{"compound": "Bi2AlGaO6", "space_group": "Cm", "method": "HSE06+BSE", "refractive index at λ = 589 nm from the Bethe–Salpeter equation": 2.378}
{"compound": "MgCu2HfTe4", "space_group": "I-42m", "system": "-3% biaxial strain in the (001) plane", "method": "GGA-PBEsol", "energy relative to the unstrained structure [meV per atom]": 8.319, "⟨σ∥⟩ (tension positive) [GPa]": -1.544}
{"compound": "tetragonal InGa2Al2As5", "space_group": "I-4m2", "method": "PET-OMAD-S (machine-learned potential)", "K0 [GPa]": 63}
{"compound": "NbRu2Ga", "space_group": "Fm-3m", "system": "on the lattice of VRu2Ga", "method": "DFT-LDA", "softest optical mode frequency at q = 0 (negative if unstable) [cm⁻¹]": 235.4}
{"compound": "hexagonal MoVC2", "space_group": "P6_3/mmc", "method": "GGA-PBEsol", "softest optical mode frequency at q = 0 (negative if unstable) [cm⁻¹]": 147.2, "phonon resistivity ρph perpendicular to c at T = 300 K [μΩ cm]": 36.52, "phonon-induced electrical resistivity in the c direction at 300 K [μΩ cm]": 53.95, "EPC constant λ": 0.790, "mean free path of electrons at 300 K [nm]": 2.221}
{"compound": "orthorhombic CsRbLi4BiSb", "space_group": "Pmm2", "system": "under 4 GPa pressure", "method": "LDA (VWN)", "calculated Eg^dir [eV]": 0.722}
{"compound": "tetragonal HfAg5", "space_group": "P4/mmm", "method": "GGA-PBEsol", "K0 [GPa]": 118}
{"compound": "cubic Sr4Ag", "space_group": "Pm-3m", "method": "vdW-DF2", "cell volume per atom [A^3/atom]": 50.9}
{"compound": "monoclinic Cs2Cd2SPo2", "space_group": "C2/m", "method": "r2SCAN+SOC", "hole conductivity effective mass (directional harmonic mean) [m₀]": 0.302}
{"compound": "Ba3Bi2Se6", "space_group": "R-3m", "method": "r2SCAN+rVV10", "electron effective mass m* [m₀]": 0.35}
{"compound": "tetragonal Cd3SnSe4", "space_group": "I-42m", "system": "under uniaxial strain of -2% in the [100] direction", "method": "r²SCAN", "calculated Eg^dir [eV]": 1.775}
{"compound": "cubic K2TiRuC6", "space_group": "Fm-3m", "method": "r²SCAN", "mass density [g cm⁻³]": 3.586, "mean nearest-neighbour (NN) spacing [Å]": 2.208, "cell parameter a [Å]": 8.214, "mean bond length between the C site and its 2 nearest neighbours [Å]": 2.053}
{"compound": "rhombohedral GeBi2SeTe3", "space_group": "R3m", "system": "+3.6% equibiaxial strain in (11-20), other strain components zero", "method": "HSE", "calculated energy gap [eV]": 0.21}
{"compound": "A15 Cr3Ir", "method": "SevenNet-0 (machine-learned potential)", "cell volume per atom [A^3/atom]": 12.6, "experiment": "volume 12.71 Å³/atom (diffraction)"}
{"compound": "trigonal CdSn2Se2Te", "space_group": "P3m1", "method": "r2SCAN-L", "cell volume per atom [A^3/atom]": 28.0}
{"compound": "monoclinic ScBrI2", "space_group": "P2_1/m", "method": "PET-OMat-S (machine-learned potential)", "remark": "doubtful: it relaxed to a cell whose proportions differ from the given one's by over 8%", "E_f [eV/atom]": -1.50}
{"compound": "MgZnRh2N2", "space_group": "P4/mmm", "method": "HSE", "E_f [eV/atom]": -0.01}
{"compound": "cubic Y6InBiO2", "space_group": "Fm-3m", "method": "MACE-MPA-0 (machine-learned potential)", "shear sound speed (polycrystalline) [km s⁻¹]": 2.205, "ΘD (elastic) [K]": 259.7}
{"compound": "SrPtGa", "space_group": "P-6m2", "method": "r²SCAN", "ρ(300 K) [μΩ cm]": 23.8}
{"compound": "orthorhombic indium vanadate", "space_group": "Pnc2", "method": "LDA (VWN)", "remark": "doubtful: it includes the strain energy of another functional's geometry", "energy difference ΔE with respect to the Cmcm phase [meV per atom]": 23.44}
{"compound": "tetragonal AuAg", "space_group": "P4/nmm", "method": "rev-vdW-DF2", "E_f [eV/atom]": -0.03, "experiment": "Ag0.5Au0.5 (alloy, Fm-3m): formation enthalpy -0.95 kcal/mol (solid solution)"}
{"compound": "trigonal Co2GaGe2", "space_group": "P-3m1", "method": "GGA-PBEsol", "ρ(300 K) [μΩ cm]": 11.6}
{"compound": "tetragonal CaAlSi", "space_group": "P4/nmm", "method": "GGA-PBEsol", "DOS within ~0.2 eV of EF [states/eV per atom]": 0.623, "Voigt–Reuss–Hill shear modulus [GPa]": 37.40, "Hill Young's modulus EH [GPa]": 91.92, "elastic stiffness c11 [GPa]": 102.4, "elastic stiffness c12 [GPa]": 31.11, "elastic stiffness c13 [GPa]": 35.58}
{"compound": "tetragonal TaNb2Pd3", "space_group": "P4/mmm", "method": "GGA-PBEsol", "ρ(300 K) [μΩ cm]": 14.4}